DFT results

Task: estimate the PET-MAD-S 1.6 (machine-learned potential) result for Fr₂AsOCl₄F [No. 107] (-0.8% uniaxial deformation along [001]).
Answer: volume 27 Å³ per atom

Q: What does DFT-HSE06 give for CuZn2GaS4 [I-4]?
A: The volume is 19 Å³ per atom.
In experiments on CuZn2GaS4 (I-42m), the volume is 19.03 Å³/atom (299 K, diffraction).

Task: estimate the PBEsol+U result for BaTaBiO₆ [No. 149].
Answer: volume 16 Å³ per atom

Task: estimate the PET-OMat-S (machine-learned potential) result for Zr2N [I41/amd] (+4.5% biaxial strain in the (001) plane).
Answer: volume 17 Å³ per atom

Task: estimate the DFT-HSE06 result for In₂CuGa₃O₆ [No. 12].
Answer: volume 12 Å³ per atom

Q: What does TPSS give for ScGa₂AlN₄ [No. 65] (+2% biaxial strain parallel to (010))?
A: The volume is 10 Å³ per atom.

Q: What does N12 give for Cd4S3Te [Cm] (-1.5% uniaxial strain along [100])?
A: The volume is 27 Å³ per atom.

Q: What does DFT-PBEsol give for LiHfIrPb [No. 216]?
A: The volume is 17 Å³ per atom.

Task: estimate the DFT-HSE06 result for AgMn2GaSe4 [I-42m] (remark: not the ground state).
Answer: volume 26 Å³ per atom

Task: estimate the r²SCAN+D3(BJ) result for Ca2AuP [Fm-3m].
Answer: volume 22 Å³ per atom

Task: estimate the DFT-PBEsol result for Ir₂CuZn₃ [No. 65].
Answer: volume 13 Å³ per atom

Q: What does r²SCAN+rVV10 give for Hf2ZrTi3N6 [C2/m] (at 6 GPa)?
A: The volume is 10 Å³ per atom.

Task: estimate the CHGNet 0.3.0 (machine-learned potential) result for YNbO₄ [No. 13] (-1.2% uniaxial deformation along [100]).
Answer: volume 13 Å³ per atom
In the lab, unstrained YNbO4 (C2/c) shows a volume of 12.22 Å³/atom (diffraction).

Q: What does HISS give for BaLaPd₂P₂ [No. 12]?
A: The volume is 23 Å³ per atom.

Task: estimate the DFT-r2SCAN result for YAuTe₂ [No. 166].
Answer: volume 37 Å³ per atom

Task: estimate the DFT-r2SCAN result for Nb₄CuIn [No. 97].
Answer: volume 18 Å³ per atom